{"compound": "alpha-GeSe", "system": "isolated sheet, 1 layer", "method": "PBE+rVV10L", "E_vac − E_VBM [eV]": 4.5, "experimental value": "GeSe (orthorhombic layered, Pnma): ionisation energy 5.48 eV (XPS)"}
{"compound": "β-Ge3N4", "system": "(0001)-oriented surface, 7.7 Å film", "method": "HSE06@PBE", "E_vac − E_VBM [eV]": 6.8}